Formula	Space group	Case	Method	Remark	Result	observed
La2GeBr2	-	ultrathin sheet, biaxial strain ε∥ = +0.8%	DFT (LDA)	-	calculated band gap 0.4 eV	-
CLYC (Cs2LiYCl6)	-	-2.4% [001] uniaxial strain	DFT (LDA)	-	energy relative to the unstrained cell 2.086 meV/atom; uniaxial stress, positive in tension -1.083 GPa	-
Li2TiWO6	R3, No. 146	+2.4% [0001] uniaxial strain	MACE-MPA-0 (machine-learned potential)	-	volume 11 Å³/atom	-
MoSe2	-	ultrathin sheet	DFT-PBEsol	-	mean in-plane Young's modulus of the sheet 113.2 N/m	-
cubic PbHfO3	Pm-3m	-	HSEsol	-	calculated smallest direct gap 3.449 eV	PbHfO3 (perovskite, Pbam): band gap 3.4 eV (optical measurement)
Mn6PbGeC2	P4/mmm, No. 123	-	MACE-MPA-0 (machine-learned potential)	-	formation energy 0.0 eV/atom	-
Sb2S3	R-3m, No. 166	-	DFT (LDA)	without LO-TO splitting	highest zone-center phonon frequency 292 cm-1	-
Ga4Se3Te3	C2	on the lattice of Sc4Se3Te3	optB86b-vdW	-	density of states within about 0.2 eV of the Fermi level 0.386 states/eV per atom	-
K3TaO8	I-42m, No. 121	under biaxial strain of -1.5% in the (001) plane	DFT-r2SCAN	-	lowest optical phonon at the zone centre (negative if imaginary) 43.09 cm⁻¹; mean electronic relative permittivity 2.625; long-wavelength refractive index (mean over directions) 1.620; birefringence (extraordinary less ordinary index) 0.021	-
In3GaP4	Amm2, No. 38	under biaxial strain of +0.75% in the (001) plane	GLLB-SC	-	calculated band gap 1.3 eV	In0.75Ga0.25P (P63mc): band gap 1.6 eV (nanostructure, 10 K, photoluminescence assigned to band-to-band emission)
SbBP2	P3m1	-	r2SCAN+D3(BJ)	-	volume 18 Å³/atom	-
LiGaAsCl	I212121	-1% biaxial strain in the (010) plane	RPBE	-	calculated smallest direct gap 1.329 eV	-
ZrTi3O8	C222	-	GFN1-xTB (tight binding)	-	volume 11 Å³/atom	-
Ca2CuFeO4	P4/mmm, No. 123	under biaxial strain of +3.6% in the (001) plane	RPBE	-	net magnetic moment 0.4 μB/atom	-
CdZnS2	P-4m2, No. 115	under biaxial strain of +2.25% in the (001) plane	PBE+D3	-	calculated smallest direct gap 1.520 eV	-
Ga5Al3As8	P3m1, No. 156	P3m1-type order, 38% pairs of dissimilar atoms	PET-MAD-S 1.6 (machine-learned potential)	-	energy relative to the P3m1 order with 25% unlike pairs 0.351 meV/atom	-
AgGaSn	I4mm, No. 107	under biaxial strain of +2% in the (001) plane	DFT-r2SCAN	-	density of states within about 0.2 eV of the Fermi level 0.382 states/eV per atom	-
Ti4VCN4	Immm, No. 71	under biaxial strain of -1.5% in the (001) plane	PET-OMAD-S (machine-learned potential)	-	energy relative to the unstrained cell 7.311 meV/atom; mean in-plane stress, positive in tension -8.530 GPa	-
Ti2NiSi6	Immm, No. 71	-	SevenNet-l3i5 (machine-learned potential)	doubtful: it relaxed to a cell whose proportions differ from the given one's by over 8%	bulk modulus 129 GPa	-
BaBSiH	P3m1, No. 156	-	DFT-PBE	-	volume 16 Å³/atom	-
HgGa2S4	P1	-	DFT-HSE06	-	calculated band gap 2.2 eV	HgGa2S4 (phase not stated): band gap 2.84 eV (direct)
CrTi2HfN4	P2/m, No. 10	-	DFT (LDA)	-	formation energy -1.8 eV/atom	-
CuZn2O3	P3m1, No. 156	-	DFT-PBE	-	formation energy -1.1 eV/atom	-
InBiS2	P-6m2	-	PET-MAD-S 1.6 (machine-learned potential)	-	volume 29 Å³/atom	-